First-principles data

CoNi3Ga4Ge4 [I-42m, #121], -1.2% uniaxial strain parallel to [110] / r2SCAN+rVV10 / atomic volume: 14 Å³ per atom
WRu2Ni [I4/mmm, #139] / AM05 / atomic volume: 13 Å³ per atom
Sr2PdCu [R3m, #160] / CHGNet 0.3.0 (machine-learned potential) / atomic volume: 32 Å³ per atom
L12 Pt3Pb / mBEEF / atomic volume: 17 Å³ per atom [observed: volume = 16.71 Å³/atom (diffraction)]
HfNb3CN3 [Pm-3m] / PET-OMAD-S (machine-learned potential) / atomic volume: 11 Å³ per atom
Zr3NiAuCuAl3 [P-6, #174] / EAM (force field) / atomic volume: 18 Å³ per atom
TaGe [I4_1md, #109] / PET-OMat-S (machine-learned potential) / atomic volume: 18 Å³ per atom
ordered SrS0.2Se0.8 [I4/mmm, #139], external pressure of 3 GPa / DFT (r2SCAN) / atomic volume: 29 Å³ per atom
AlBN2 [R3m, #160], external pressure of 4.5 GPa / DFT (r2SCAN) / atomic volume: 8 Å³ per atom
PdCu [C2/m, #12] / DFT (r2SCAN) / atomic volume: 13 Å³ per atom [observed: PdCu (Pm-3m): volume = 13.34 Å³/atom (diffraction)]
W2TiMoS8 [P3m1, #156] / r2SCAN+rVV10 / atomic volume: 18 Å³ per atom
Sr2Ag2PAs [P-6m2, #187], external pressure of 3 GPa / DFT (r2SCAN) / atomic volume: 23 Å³ per atom
AgCu5Sn2 [Amm2] / DFT (r2SCAN) / atomic volume: 15 Å³ per atom
Sc3Pd2Ni [P4/mmm, #123] / MACE-MPA-0 (machine-learned potential) / atomic volume: 17 Å³ per atom
Sc3HfZr2Ni6 [C2/m, #12], (001) biaxial strain, ε = +2% / HISS / atomic volume: 16 Å³ per atom
LaHBrI [P63mc] / vdW-DF3-opt1 / atomic volume: 27 Å³ per atom